ordered AlAs0.5Sb0.5 (P3m1, #156) / PBE+D3 / formation energy per atom -0.28 eV/atom
AuGaSeTe, sheet / PBEsol / average DOS within approximately ±0.2 eV of the Fermi level 0.645 states/eV per atom / in-plane ⟨Y2D⟩ 13.48 N/m
In3PSb2 (I-4m2), +1.5% biaxial strain in the (001) plane / PBE+D3(BJ) (remark: without LO-TO splitting) / highest Γ-point phonon frequency 265 cm-1
hexagonal LiO, uniaxial [11-20] strain of -0.5% / r2SCAN (remark: doubtful) / directionally averaged hole effective mass (harmonic mean) 2.684 mₑ
cubic LaAlO3 (Pm-3m), +2.25% shear strain between [001] and [110] / PBEsol / effective mass of electrons 0.52 mₑ
SrHg2Si2 (strontium mercury silicide) (I4/mmm, #139) / r2SCAN / average DOS within approximately ±0.2 eV of the Fermi level 0.184 states/eV per atom
Ru5Pt (P-6m2) / r2SCAN / average DOS within approximately ±0.2 eV of the Fermi level 0.873 states/eV per atom
Ta2NbN3 (tantalum niobium nitride) (Cm, #8), -2% equibiaxial strain in (001) / PBE / volume per atom 10.7 Å³/atom
GaAl2As2P (Cm, #8), uniaxial [100] strain of +2.4% / PBE / directionally averaged hole effective mass (harmonic mean) 0.212 mₑ / strain energy per atom 4.978 meV atom⁻¹ / uniaxial stress (tension positive) 2.925 GPa
TiBrCl (P4/nmm, #129) / LDA / net magnetic moment μ 0.67 μB per atom
wurtzite ZnTe (P63mc), -2% uniaxial strain along [0001] / PBE (remark: without LO-TO splitting) / highest Γ-point phonon frequency 177 cm-1 [expt.: unstrained ZnTe (zinc blende, F-43m): highest zone-centre phonon = 177 cm⁻¹ (single crystal, 300 K, off-resonance Raman)]
Li3FeN2 (lithium iron nitride) (Ibam, #72) / PBE / average DOS within approximately ±0.4 eV of the Fermi level 0.355 states/eV per atom / degree of spin polarisation around EF -40.51 % / largest local spin magnetic moment μ_spin 0.804 μ_B